Computed values

Si5CGe4 in I-4m2, at 3 GPa / r²SCAN+SOC / volume per atom 18.2 Å^3/atom
InGa3Te3S in P3m1, at 1 GPa / rVV10 / volume per atom 29.6 Å^3/atom
ordered MgS$_{0.5}$Te$_{0.5}$ in R3m / DFT (PBEsol) / volume per atom 27.6 Å^3/atom
potassium iridium selenide (KIrSe$_2$) in R-3m / hybrid DFT (HSE06) / volume per atom 22.9 Å^3/atom
chalcopyrite GaCuS$_2$ in I-42d, +1.5% biaxial strain in the (001) plane / DFT (r2SCAN) / volume per atom 18.8 Å^3/atom [measured: unstrained GaCuS2 (I-42d): volume = 18.75 Å³/atom (diffraction)]
tantalum nickel silicide (TaNiSi$_4$) in R-3m / r²SCAN+rVV10 / volume per atom 14.7 Å^3/atom
tin tantalum niobium oxide (SnTaNbO$_6$) in Cm / DFT (PBEsol) / volume per atom 14.4 Å^3/atom
Sr$_3$GeO$_4$ in Amm2 / SevenNet-0 (machine-learned potential) / volume per atom 16.9 Å^3/atom